Computed values

rock-salt InP [Fm-3m]
functional: SevenNet-0 (machine-learned potential)
volume: 21 Å³/atom
experiment: InP (F-43m): volume 25.03 Å³/atom (diffraction)